Computed values

According to DFT-HSE06, Tl₂IBr in Cmcm, #63 has a theoretical direct band gap of 2.56 eV.

According to r²SCAN+rVV10, the barium platinum phosphide BaPtP in P6̄m2, #187 has a magnetic moment of 0.00 μB per atom.

According to r²SCAN with independent particles and G0W0's gap, where absorption reaches 1 per μm, cubic perovskite CsCaF3 in Pm-3m (gap: G0W0, wavelength: 157, thickness: 500) has an optical absorption edge taken at α = 1 μm⁻¹ of 11.30 eV.

According to DFT-r2SCAN, YAl2Ge2 in P-3m1 has a r2SCAN electron-phonon resistivity at 300 K in the lowest-resistivity direction of 12.92 μΩ cm.

At the optB86b-vdW level, CuPt-ordered AlGaAs₂ shows a formation energy from the elements of -0.42 eV atom⁻¹.

According to the Bethe-Salpeter equation (on r²SCAN's bands), Na5(CN2)2(N3) in I4/mmm has a Bethe-Salpeter binding energy Eb of the first singlet exciton of 1.639 eV, an energy offset ΔE of the lowest optically bright exciton from the lowest singlet state of 1018 meV, a total oscillator strength of the first bright excitonic transition of 1.63 per nm³, an oscillator strength of the first bright exciton along its strongest polarization direction of 2.4 per nm³ and an E(S1) − E(T1) of 1117.6 meV.

At the PBEsol, for the best-conducting or the mean polarisation level, the barium palladium phosphide BaPd₂P₂ in P4/mmm, #123 (wavelength: 633, thickness: 10) shows a lowest plasmon energy for the most conductive or the average polarisation of 12.26 eV.

At the r²SCAN+rVV10, for one domain at 0 K level, Na3PSe2S2 in Fmm2 shows a magnitude of d33 along [001] of 7.6 pC/N.

According to DFT-PBEsol, intermetallic SrZn₄Al in Cmmm, #65 has a magnetic moment of 0.00 μB per atom.

According to DFT-r2SCAN, Sc₃YGe₂C in P4/mmm, #123 has a formation energy from the elements of -0.94 eV atom⁻¹.

At the DFT-r2SCAN level, intermetallic NiHg₄ in Im3̄m, #229 shows a magnetic moment of 0.00 μB per atom.

According to DFT-r2SCAN, YGaAl in P-6m2 has a D_calc of 4.80 g/cc, an energy above the lowest-energy combination of other phases of 20 meV/atom, a cohesive energy of the solid of 4.17 eV atom⁻¹ and a density of states at the Fermi energy of 0.40 per eV per atom.

At the r²SCAN+rVV10 level, the molybdenum technetium telluride MoTcTe₂ in Pm, #6 shows a formation energy from the elements of -0.27 eV atom⁻¹.

At the r²SCAN+rVV10 level, the potassium thallium chloride KTlCl₄ in I4₁/a, #88 shows a cell volume per atom of 29.4 Å³ per atom. As measured, it has a volume of 30.33 Å³/atom (diffraction).

At the r²SCAN, harmonic level, intermetallic Hf₂CoCuSn₂ in P4̄m2, #115 (element: Sn) shows an RMS displacement of Sn along one axis at 298 K (r2SCAN) of 0.065 Å.

According to DFT-r2SCAN, the lithium copper zinc sulfide LiCuZnS₂ in P3m1, #156 has a magnetic moment of 0.00 μB per atom.

At the PBEsol with the coupling to phonons level, intermetallic La₃Lu in Pm3̄m, #221 shows a Sommerfeld coefficient of 22.39 mJ/(mol K²).

At the r²SCAN+rVV10 level, the zirconium chloride ZrCl in P4/nmm, #129 shows a magnetic moment of 0.00 μB per atom.

According to DFT-r2SCAN, K₂PbC₂O₆ in R3̄m, #166 has a cell volume per atom of 15.1 Å³ per atom.

According to r²SCAN+rVV10, KNaZnPb in P21/m has a D_calc of 4.53 g/cc and a cohesive energy of the solid of 1.88 eV atom⁻¹.

According to DFT-r2SCAN, Sc₂KAsS₂ in P3̄m1, #164 has an electronic dielectric constant of 8.10, a lowest optical phonon frequency of 105 1/cm, a frequency of the highest optical mode at the Γ point (LO–TO splitting included) of 348 1/cm, a maximum principal refractive index n_max of 3.08 and a largest principal Born effective charge of Sc of 4.38 e.

At the DFT-r2SCAN level, LiBH₄ phase III shows a D_calc of 0.72 g/cc, an energy above the lowest-energy combination of other phases of 20 meV/atom and a cohesive energy of the solid of 3.20 eV atom⁻¹. Experimentally, LiBH4 (orthorhombic, Pnma) has a density of 0.66 g/cm³.

At the r²SCAN+rVV10 level, LiSeH in P4₁, #76 shows a cell volume per atom of 17.8 Å³ per atom.

According to r²SCAN+rVV10, averaged at 300 K, ZrHfSe₂S₄ in Pm, #6 has a mean hole effective mass mh* of 1.61 mₑ.